ScTi3C4 in Cmmm, -1.5% biaxial strain in the (010) plane by GFN1-xTB (tight binding) -> average volume per atom 10 Å³/atom
NbS₂, atomically thin sheet, +3% equibiaxial in-plane strain by MACE-MPA-0 (machine-learned potential) -> lowest zone-centre optic mode frequency (negative when imaginary) 164.8 cm-1
Ba₂ZrTiO₆ in Fm-3m, No. 225, starting from the Fm-3m structure by revPBE (remark: doubtful: it includes the strain energy of another functional's geometry) -> enthalpy of formation -3.0 eV atom⁻¹
M'-YTaO₄, +2% uniaxial deformation along [010] by HSE06@PBE -> theoretical bandgap energy 6.0 eV; vs measured: unstrained YTaO4 (P2/c): band gap 5.1 eV (powder, absorption edge and luminescence excitation)
ordered Ge₁.₅Si₁.₅N₄ in C2, No. 5 by r2SCAN (remark: doubtful) -> hole conductivity effective mass (directional harmonic mean) 1.444 m0
ordered HgTe₀.₇₅Se₀.₂₅ in P-43m, No. 215, -0.8% uniaxial deformation along [110] by PBE+D3(BJ) -> theoretical bandgap energy 0.0 eV
h-BN in P63/mmc, -1% uniaxial strain along [1-100] by rev-vdW-DF2 (remark: doubtful: the cell may not be fully relaxed) -> theoretical lowest direct band-gap energy E_dir 3.552 eV; vs measured: BN (hexagonal (layered), P63/mmc): smallest direct gap 6.42 eV (film, 300 K, photocurrent excitation spectroscopy)
Ga₂B₃N₃P₂ in Cm, No. 8, at 10 GPa by PBE -> a-axis length 9.716 Å, b-axis lattice constant 3.054 Å, unit cell dimension c 7.488 Å, mass density 4.602 g/cc, mean NN distance 1.707 Å, minimum first-shell distance around N 1.508 Å
IrPdGe₂ in Pmc2₁, No. 26 by optB88-vdW -> average volume per atom 17 Å³/atom
SbNbSe₄ in P-6m2, No. 187, using the SbNbS₄ cell parameters by PBE+D3(BJ) -> electronic DOS in a window of about ±0.2 eV centered on the Fermi energy 0.656 states/eV per atom
LaFeO₃ in Pm-3m, No. 221 by PBEsol -> enthalpy of formation -2.5 eV atom⁻¹; vs measured: LaFeO3 (Pnma): formation enthalpy -1374 kJ/mol (298 K)
Fe5Co2PdNi2 in P4/mmm, +1.5% uniaxial strain along [001], other dimensions held by PBE -> mean NN distance 2.490 Å, minimum first-shell distance around Ni 2.470 Å, longest Ni bond length in the first coordination shell 2.665 Å
Si₂As₂O in Cmc2₁, No. 36 by PBEsol+D3 -> hole conductivity effective mass (directional harmonic mean) 0.804 m0
ScIn₂GaO₆ in R3, No. 146 by LDA (remark: without LO-TO splitting) -> highest phonon wavenumber at q = 0 (without LO–TO splitting) 637 cm-1
BaSrHf₂O₆ in P4/mmm, No. 123 by PET-OMat-S (machine-learned potential) -> C44 84.36 GPa, Poisson's ratio (Voigt–Reuss–Hill average) 0.245, polycrystalline longitudinal elastic wave velocity v_l 6.119 km s⁻¹, polycrystalline transverse sound velocity 3.556 km s⁻¹, Debye characteristic temperature from elastic data 481.8 K
CuInCl₄ in P2/m, No. 10 by HSE03 -> theoretical lowest direct band-gap energy E_dir 1.854 eV
CoNi₂Cu₃Sn₂ in Pm, No. 6, -3% uniaxial deformation along [100] by PBE -> theoretical bandgap energy 0.0 eV
Na2TaNbSe6 in Fm-3m, at 4 GPa by LDA -> theoretical bandgap energy 0.0 eV
V₂H in I4₁/amd, No. 141, biaxially strained by -2% in the (100) plane by PBE -> unit cell dimension c 6.560 Å, mass density 6.045 g/cc, mean NN distance 1.764 Å, minimum first-shell distance around H 1.762 Å, longest H bond length in the first coordination shell 1.766 Å, lattice strain perpendicular to the (100) planes 1.696 %; vs measured: unstrained V2H (β1, tetragonal, I41/amd): a = 6.001, c = 6.619 Å
Ag2CrGeO5 in P4/nmm by PBE+U -> magnetization M 0.2 Bohr magnetons per atom
Y₃Sc₂InN₆ in Cm, No. 8, biaxially strained by -1% in the (001) plane by PBEsol -> longest In bond length in the first coordination shell 2.456 Å, lattice strain perpendicular to the (001) planes 0.610 %
ordered Hf₀.₂₅Zr₀.₇₅O₂ in I-42m, No. 121, biaxially strained by -1.6% in the (110) plane by PBE (remark: doubtful) -> hole conductivity effective mass (directional harmonic mean) 1.557 m0
SrHfTe₆, atomically thin sheet, +4% equibiaxial in-plane strain by BLYP (remark: doubtful) -> work function Φ 5.5 eV
ordered W₀.₁₂₅Mo₀.₈₇₅ in P2/m, No. 10, strained +1.2% in shear between [001] and [010] by PBEsol -> theoretical bandgap energy 0.0 eV